Computed values

[r2SCAN meta-GGA] Cu2OSe (Cmcm, No. 63): stiffness coefficient c11 = 174 GPa, stiffness coefficient c12 = 97.5 GPa, stiffness coefficient c13 = 67.9 GPa, stiffness coefficient c22 = 165 GPa, stiffness coefficient c23 = 70.3 GPa, stiffness coefficient c33 = 106 GPa
[r2SCAN meta-GGA] Zn3Au2CuSc3 (P-62m, No. 189): stiffness coefficient c11 = 151 GPa, stiffness coefficient c12 = 80.0 GPa, stiffness coefficient c13 = 95.5 GPa, stiffness coefficient c33 = 118 GPa, stiffness coefficient c44 = 60.0 GPa
[r2SCAN meta-GGA] fcc iridium: stiffness coefficient c11 = 635 GPa, stiffness coefficient c12 = 252 GPa, stiffness coefficient c44 = 277 GPa [lab value: C11 = 600 GPa (single crystal, 294 K), C12 = 242 GPa (single crystal, 300 K), C44 = 270 GPa (0 K)]
[r²SCAN+rVV10] C4H12Br4CuN2 (C2/c): stiffness coefficient c46 = 1.0 GPa
[r2SCAN meta-GGA] Ti2RhPd (P4/mmm): stiffness coefficient c11 = 299 GPa, stiffness coefficient c12 = 91.7 GPa, stiffness coefficient c13 = 144 GPa, stiffness coefficient c33 = 275 GPa, stiffness coefficient c44 = 68.9 GPa, stiffness coefficient c66 = 36.5 GPa
[r2SCAN meta-GGA] YCu2Si (Cmcm): stiffness coefficient c11 = 185 GPa, stiffness coefficient c12 = 79.4 GPa, stiffness coefficient c13 = 102 GPa, stiffness coefficient c22 = 193 GPa, stiffness coefficient c23 = 35.6 GPa, stiffness coefficient c33 = 167 GPa
[r2SCAN meta-GGA] Au7Pd4Mn (P-1, No. 2): stiffness coefficient c11 = 217 GPa, stiffness coefficient c12 = 133 GPa, stiffness coefficient c13 = 123 GPa, stiffness coefficient c22 = 216 GPa, stiffness coefficient c23 = 128 GPa, stiffness coefficient c33 = 236 GPa
[r2SCAN meta-GGA] RhLaBa2 (P4/nmm, No. 129): stiffness coefficient c11 = 40.7 GPa, stiffness coefficient c12 = 12.9 GPa, stiffness coefficient c13 = 7.7 GPa, stiffness coefficient c33 = 29.1 GPa, stiffness coefficient c44 = 7.9 GPa, stiffness coefficient c66 = 8.7 GPa